Computed values

Within PBEsol, orthorhombic ordered TlAuSe1.5S0.5 (Amm2) is found to have a volume of 25.5 Å³/atom.
Within r²SCAN+rVV10, rhombohedral ordered Mg0.4Cd0.6Se0.2Te0.8 (R3m) ((10-10) plane strained biaxially by +2.4%) is found to have a volume of 33.5 Å³/atom.
Within PBEsol, triclinic ordered Al1.5Ga0.5Te3 (P1) is found to have a volume of 31.1 Å³/atom.
Experimentally, SrCN2 (R-3m) at ambient pressure has a volume of 17.12 Å³/atom (293 K, diffraction). beta-SrCN2 (R-3m) (at 8 GPa) was studied in rev-vdW-DF2, where its volume equals 15.6 Å³/atom.